First-principles data

Pb3 S2 Se2 Sn1, 2D form; DFT (PBE); theoretical band gap 1.31 eV
S2 Ta1 in R-3m; PBE+D3(BJ); volume 19.0 Å³/atom [experiment: S2 Ta1 (Fmm2): volume 35.06 Å³/atom (diffraction)]